[DFT-PBEsol] InCs₂Cl₅ in #123: effective mass of electrons = 0.62 mₑ
[DFT-PBEsol] Al₃In₂N₄P in #119: atomic volume = 13.7 Å^3/atom
[DFT-r2SCAN] Ag₃Co₃W₂ in #38: d_max from Co to its first coordination shell = 2.919 Å
[DFT-PBEsol] MgGa2 in I4/mmm: density of states N(E) averaged over approximately E_F ± 0.2 eV = 0.372 states/eV per atom, G_Hill = 11.02 GPa, Hill-averaged Young's modulus = 30.96 GPa, second-order elastic constant C11 = 78.32 GPa, second-order elastic constant C12 = 36.57 GPa, second-order elastic constant C13 = 41.40 GPa
[rev-vdW-DF2] GeCl3 in R-3, at 4 GPa: optical absorption threshold at 10 per micron = 3.375 eV, R(589 nm) = 13.88 %, refractive index at 589 nm = 2.188, extinction coefficient at 589 nm = 0.000, refractive index at 193 nm = 2.403, extinction coefficient at 193 nm = 0.656
[SG4] Cu2SnS2Te in Imm2: incompressibility = 69 GPa
[M06-2X] rock-salt SnTe in Fm-3m, +1% uniaxial strain along [111]: calculated direct band gap = 2.256 eV, median of the optical transition energies = 3.765 eV; vs measured: unstrained SnTe (NaCl type, Fm-3m): band gap = 0.3 eV
[DFT-r2SCAN] MnSrSeO₆ in #149: heat of formation = -1.83 eV/atom
[DFT-PBEsol] LiMgAl4 in F-43m: incompressibility = 58 GPa
[DFT-PBEsol] SnMn₂Ge in #107, biaxial ε_∥ = +2%, (001) plane: atomic volume = 15.1 Å^3/atom
[WC] In₂PAs in #115 (remark: doubtful: it includes the strain energy of another functional's geometry): total energy with respect to the P3m1 structure = -7.04 meV per atom
[SevenNet-l3i5 (machine-learned potential)] Sc2AsSb in Fd-3m: heat of formation = -1.14 eV/atom
[r²SCAN0] Mg₄Ca₄Si₃Ge in #107, biaxial ε_∥ = +1%, (001) plane: calculated E_g = 1.24 eV
[DFT-r2SCAN] Pt₃Ti₃Ge₂Si in #44: calculated direct band gap = 1.269 eV
[DFT-r2SCAN] WNb₅C₃N₃ in #156: atomic volume = 11.0 Å^3/atom
[DFT-HSE06] AlAuSr₂ in #38: density of states N(E) averaged over approximately E_F ± 0.2 eV = 0.599 states/eV per atom, mean Fermi velocity ⟨v_F⟩ = 5.019 10⁵ m/s, G_Hill = 13.04 GPa, Hill-averaged Young's modulus = 34.44 GPa, Voigt-Reuss-Hill Poisson ratio ν_VRH = 0.321, longitudinal wave velocity of the polycrystalline aggregate = 3.106 km s⁻¹
[DFT-PBEsol] Ga₂In₃Sb₅ in #119: heat of formation = -0.08 eV/atom
[DFT-HSE06] ZrPbO₃ in #167: atomic volume = 14.1 Å^3/atom; vs measured: ZrPbO3 (Pbam): volume = 14.27 Å³/atom (100 K, diffraction)
[DFT-PBEsol] Ga₈As₃Sb₅ in #156, [112̄0]–[11̄00] shear strain: +2.25%: total energy per atom referenced to zero strain = 1.442 meV per atom, stress in shear = 0.783 GPa
[M11] MnSrCl₄ in #10, in the CaMnCl₄ lattice: net magnetization = 0.83 Bohr magnetons per atom
[PBEsol+SOC] Mn₂GaLiO₆ in #146, spins antiparallel between neighbouring (0001) planes (remark: doubtful: it includes the strain energy of another functional's geometry): energy difference ΔE with respect to the ferromagnetically initialised state = -15.45 meV per Mn atom
[DFT-r2SCAN] Ni₄Zr₃ in #139: atomic volume = 15.5 Å^3/atom
[DFT (LDA)] ScMn2Al5 in I4/mmm (remark: doubtful: it includes the strain energy of another functional's geometry): heat of formation = -0.29 eV/atom
[DFT-PBEsol] RuCo₅MoTa in #123 (remark: without LO-TO splitting): highest-frequency Γ mode without LO–TO splitting = 270 cm⁻¹
[DFT-r2SCAN] GaInP₂ in #156, biaxial ε_∥ = -3%, (0001) plane: total energy per atom referenced to zero strain = 23.61 meV per atom, direction-averaged in-plane stress σ_ip (positive for tension) = -5.609 GPa
[DFT-HSE06] MgAsF₅ in #71: heat of formation = -2.59 eV/atom
[PET-OMAD-S (machine-learned potential)] ScY₃O₆ in #148, biaxial ε_∥ = +2.25%, (101̄0) plane: atomic volume = 14.2 Å^3/atom
[DFT-HSE06] GaV₂C MAX phase, biaxial ε_∥ = +1.2%, (101̄0) plane: density of states N(E) averaged over approximately E_F ± 0.2 eV = 0.421 states/eV per atom, total energy per atom referenced to zero strain = 4.464 meV per atom, direction-averaged in-plane stress σ_ip (positive for tension) = 4.967 GPa
[DFT (LDA)] Al₅RhTi₂ in #12: atomic volume = 14.9 Å^3/atom
[DFT-r2SCAN] alpha-VSr₂O₄ in #139: cell length a = 3.799 Å, length of lattice vector c = 12.74 Å, volumetric mass density = 5.243 g/cm^3, mean nearest-neighbour distance = 2.100 Å, minimum distance from Sr to its nearest neighbors = 2.495 Å, d_max from Sr to its first coordination shell = 2.690 Å; vs measured: a = 3.827, c = 12.548 Å (powder, 20 K, high-resolution synchrotron XRD)
[rev-vdW-DF2] MoOBr₂ in #12: atomic volume = 21.5 Å^3/atom
[DFT-PBEsol] La₂Te₂HF in #187 (remark: without LO-TO splitting): highest-frequency Γ mode without LO–TO splitting = 849 cm⁻¹